According to SevenNet-l3i5 (machine-learned potential), LaPdAl4Ge2 (R-3m) has an elastic constant C44 of 23.08 GPa, a Poisson's ratio (Hill) of 0.374, a longitudinal acoustic velocity (polycrystalline average) of 4.943 km/s, a S-wave velocity of the polycrystalline material of 2.219 km/s and a θD from elastic constants of 270.9 K.
According to DFT-PBEsol, orthorhombic LaBr₂Cl (Cmcm) has a S-wave velocity of the polycrystalline material of 1.342 km/s and a θD from elastic constants of 142.2 K.
According to DFT-HSE06, SrLaZn2Sb2 (P-3m1) has a theoretical energy gap of 0.00 eV.
At the optB88-vdW level, B1 indium monoselenide (remark: without LO-TO splitting) shows a highest-frequency Γ mode without LO–TO splitting of 92 cm-1. Experimentally, InSe (gamma (layered), R3m) has a highest zone-centre phonon of 227 cm⁻¹ (Raman).
According to PET-OMat-S (machine-learned potential), tetragonal ordered BaSr₀.₅Ca₃.₅Zn (I4mm) (on the lattice of Ba2SrCa7Mg2) has a lowest optical phonon frequency at Γ (imaginary shown as negative) of 37.86 cm-1.
According to DFT-PBEsol, monoclinic SrMg₄S₃O₂ (Cm) (remark: doubtful: the cell and its end members may not have kept one structure) has a ΔH_mix relative to SrMg₄S₅ (C2/m) and SrMg₄O₅ (C2/m) of 115.4 meV/atom.
At the DFT-PBEsol level, cubic Cd₇Sn (Fm3̄m) (on the lattice of Ag7Sn) shows a lowest optical phonon frequency at Γ (imaginary shown as negative) of 71.43 cm-1.
At the MACE-MPA-0+D3(BJ) (machine-learned potential) level, tetragonal Sr₄PBiO (I4mm) shows a formation energy per atom of -1.61 eV atom⁻¹.
At the DFT-r2SCAN level, monoclinic ordered Ga₀.₂₅Al₀.₇₅P₀.₅Sb₀.₅ (Cm) shows an effective mass of electrons of 0.23 mₑ.
At the SCAN+rVV10 level, orthorhombic Sc₄LiCu (Cmmm) (remark: doubtful: it includes the strain energy of another functional's geometry) shows a formation energy per atom of -0.02 eV atom⁻¹.
According to DFT-r2SCAN, rhombohedral ordered Mg₀.₂₅Hg₀.₅Zn₀.₂₅Se (R3m) (+1.6% uniaxial strain along [0001]) has a strain energy Es of 1.428 meV/atom and a longitudinal stress in uniaxial tension (+) or compression (−) of 1.074 GPa.
At the DFT-HSE06 level, orthorhombic NaYSeTe (I2₁2₁2₁) shows a theoretical energy gap of 2.74 eV.
According to r2SCAN+rVV10+SOC, trigonal Mg₂Hg₄STe₅ (P3m1) has a formation energy per atom of -0.48 eV atom⁻¹.
According to r2SCANh, orthorhombic PbSnSeS (Pmm2) (+3% biaxial strain in the (100) plane) (remark: doubtful) has a theoretical energy gap of 0.36 eV.
According to DFT-r2SCAN, Ca4Cu3AuGa2 (Cm) has a density of 5.407 g/cm³, a mean nearest-neighbour distance of 2.739 Å, a unit cell dimension a of 6.945 Å, a lattice constant b of 8.969 Å, a c of 6.958 Å and a lattice angle β of the conventional cell of 103.1 °.
According to DFT-HSE06, hexagonal MnIn (P6/mmm) has a magnetic moment of 2.00 μ_B/atom.
At the DFT-PBEsol level, LaZrNi4Ga2 (P-6m2) shows an average volume per atom of 15.7 Å^3/atom.
At the DFT-r2SCAN level, orthorhombic ZrSn₂SiO₈ (Cmm2) shows a formation energy per atom of -2.51 eV atom⁻¹.
According to PBEsol+DMFT, tetragonal ordered ZrNiGe₀.₅Si₀.₅ (P4mm) (on the lattice of Nb2Ni2GeSi) has a maximum PM-phase persistent d-shell moment of 0.101 μB, a max. instantaneous d moment of 1.003 μB and an effective mass enhancement of 1.256.
According to DFT-r2SCAN, RuNiMgGa (F-43m) has an electrical resistivity at 300 K of 5.4 micro-ohm cm.
According to DFT-r2SCAN, monoclinic CaClBr (P2₁/m) has an average volume per atom of 28.4 Å^3/atom.
According to DFT-r2SCAN, HfO2 (C2/m) has a static k value of 13.5. In the lab, HfO2 (phase not stated) shows a static permittivity of 25 (bulk value).
At the DFT-PBEsol level, tetragonal K₂WO₄ (potassium wolframate) (I4̄2m) shows a static k value of 4.0.
According to DFT-PBEsol, cubic IrAgCuAl (F4̄3m) (on the lattice of IrPdCuAl) has a lowest optical phonon frequency at Γ (imaginary shown as negative) of 150.1 cm-1.